When the (0001) surface of InGaO3 (space group R-3) (4.7 Å film) is calculated with PBE+D3, the VBM depth below vacuum is 5.13 eV.

We ran r2SCAN+D3(BJ) on the neutral S vacancy in a sheet of Mo2WS6 (periodic cell with 36 atoms) and found that its VBM depth below vacuum is 5.95 eV.

We ran PBE on ZnMg5O6 (100) (space group C2/m, No. 12) (12.8-Å-thick slab) and found that its VBM depth below vacuum is 5.08 eV.

We ran rSCAN on ZrSe2 (100) (space group Pca21, No. 29) (6.7-Å-thick slab) and found that its VBM depth below vacuum is 4.34 eV. When ZrSe2 (P-3m1) is measured, the ionisation energy is 6.12 eV (single crystal, (001) face, photoemission).

When AlGaNP (11-20) (space group P3m1, No. 156) (5.3-Å-thick slab) is calculated with PBEsol, the VBM depth below vacuum is 5.43 eV.

We ran PBE on ordered Sn0.25Ge0.75 (11-20) (space group R3m, No. 160) (hydrogen-terminated film, 4.2 Å thick) and found that its VBM depth below vacuum is 4.95 eV.

We ran PBE+U on ordered Zr0.5Ti0.5O2 (100) (space group Pmn21, No. 31) (3.9-Å-thick slab) and found that its VBM depth below vacuum is 7.27 eV.

We ran optB86b-vdW on a free-standing 2D crystal of BiSbTe3 (space group P21/m, No. 11) (2-layer stack) and found that its VBM depth below vacuum is 4.96 eV.

We ran PBE+D3(BJ) on the (010) surface of MgZn3O4 (space group Cm) (4.9 Å film) and found that its VBM depth below vacuum is 5.86 eV.

When the (11-20) surface of TlYS2 (space group R-3m) (7.9 Å film) is calculated with r²SCAN, the VBM depth below vacuum is 4.96 eV.

We ran BLYP on a (100)-oriented surface of low cristobalite (SiO2) (7.6-Å-thick slab) and found that its VBM depth below vacuum is 7.94 eV. As measured, SiO2 (amorphous) has an ionisation energy of 9.4 eV.

We ran PBE+D3 on alpha-InCuSe2 (110) (8.3-Å-thick slab) and found that its VBM depth below vacuum is 5.02 eV. As measured, InCuSe2 (I-42d) has an ionisation energy of 5.65 eV (single crystal, (011) face, photoelectron spectroscopy).

We ran PBEsol on Cu3KS2 (100) (space group C2/m, No. 12) (19.8-Å-thick slab) and found that its VBM depth below vacuum is 3.46 eV.

We ran r²SCAN on a free-standing 2D crystal of Si3H (Br substituted for the outermost H atoms) and found that its VBM depth below vacuum is 5.54 eV.

We ran LDA on a free-standing 2D crystal of GeSb2Te4 (remark: doubtful) and found that its VBM depth below vacuum is 4.80 eV.

When the (11-20) surface of KBrF6 (space group R-3) (3.8 Å film) is calculated with LDA, the VBM depth below vacuum is 8.91 eV.

We ran HSE06@PBE on Ca3SSe2 (11-20) (space group P-6m2, No. 187) (4.1-Å-thick slab) and found that its VBM depth below vacuum is 5.95 eV.

We ran r2SCAN+D3(BJ)-ATM on a free-standing 2D crystal of In3TeSeS (space group Cm, No. 8) (1L) (remark: doubtful) and found that its VBM depth below vacuum is 6.03 eV.

We ran HSE06 on zinc blende CuCl (110) (11.2-Å-thick slab) and found that its VBM depth below vacuum is 6.63 eV.

When GaIn4P3As2 (11-20) (space group R3m, No. 160) (6.2-Å-thick slab) is calculated with LAK, the VBM depth below vacuum is 5.40 eV.

When a sheet of HfZrS3Te is calculated with PBEsol (remark: doubtful), the VBM depth below vacuum is 5.04 eV.

We ran PBE+D3(BJ) on InKS2 (11-20) (space group R-3m, No. 166) (7.9-Å-thick slab) and found that its VBM depth below vacuum is 5.20 eV.

We ran PBE0@PBE on YF3 (10-10) (space group P-3m1, No. 164) (17.0-Å-thick slab) and found that its VBM depth below vacuum is 11.17 eV.

When m-ZrO2 (001) (7.8-Å-thick slab) is calculated with HSE06@PBE, the VBM depth below vacuum is 8.35 eV.